DFT results

r2SCAN+rVV10 predicts that CsLiHfZrS5 (Cm) has a volume of 27.8 A^3/atom.
r²SCAN predicts that LaNi2Bi2 (P4/nmm) has a theoretical density of 10.15 g/cm^3, a decomposition energy (negative if stable) of 99 meV/atom, a cohesive energy per atom of 3.98 eV/atom and a Fermi-level density of states of 0.42 per eV per atom.
DD-r2SCANH with spin-orbit coupling gives CsHgP (Cmcm) a lowest direct band-to-band transition energy minus band gap in DD-r2SCANH of 0.55 eV.
HSE gives W2O5Cl2 (Fmm2) a calculated smallest direct gap of 3.38 eV.
GGA-PBE gives PtPb2 (Pa-3) a theoretical density of 12.56 g/cm^3, a decomposition energy (negative if stable) of 52 meV/atom, a cohesive energy per atom of 3.93 eV/atom and a Fermi-level density of states of 0.49 per eV per atom.
r2SCAN+rVV10, for the best-conducting or the mean polarisation predicts that OsO2F (Imma) has an energy of the first plasmon for the polarisation of highest conductivity or averaged over polarisations of 3.07 eV.
r²SCAN predicts that ThIrSb (P6_3mc) has a volume of 24.1 A^3/atom.
PBEsol, at 300 K with vibrations predicts that PrOs2Si2 (I4/mmm) has a vibrationally corrected PBEsol equilibrium volume at 300 K of 17.33 A^3/atom. Measurements on it find a volume of 17.20 Å³/atom (diffraction).
r2SCAN+rVV10 gives gamma-copper(I) chloride a theoretical density of 4.36 g/cm^3 and a cohesive energy per atom of 3.30 eV/atom. As measured, it has a density of 4.14 g/cm³ (γ, zincblende) and a cohesive energy of 3.16 eV per atom (heats of formation).
r2SCAN+rVV10 predicts that HBTeO4 (P1) has a theoretical density of 4.56 g/cm^3, a decomposition energy (negative if stable) of 23 meV/atom and a cohesive energy per atom of 4.84 eV/atom.
r²SCAN gives Zr3Nb2Si3B (P6_3/mcm) a decomposition energy (negative if stable) of 38 meV/atom and a Fermi-level density of states of 0.29 per eV per atom.
r2SCAN+rVV10 predicts that Sr3As11P3 (P2_1) (remark: without LO-TO splitting) has a highest phonon wavenumber at q = 0 (without LO–TO splitting) of 359 cm^-1.
r²SCAN gives CuAl2O4 (P-1) a volume of 9.7 A^3/atom. Measurements on CuAl2O4 (Fd-3m) find a volume of 9.40 Å³/atom (diffraction).
r²SCAN gives Os6RhIr (P-6m2) a volume of 14.0 A^3/atom.
r²SCAN predicts that MgBe2B2 (P-3m1) has a theoretical density of 2.02 g/cm^3, a cohesive energy per atom of 3.85 eV/atom and a Fermi-level density of states of 0.305 per eV per atom.
LDA gives rhombohedral barium titanate an optical permittivity ε_opt of 6.24, a minimum optical phonon frequency at q = 0 of 158 cm^-1, a highest Γ-point phonon frequency including LO–TO splitting of 701 cm^-1 and a mean polar phonon frequency of 167 cm^-1. In the lab, BaTiO3 (P4mm) shows an electronic permittivity of 5.76 (square of refractive index).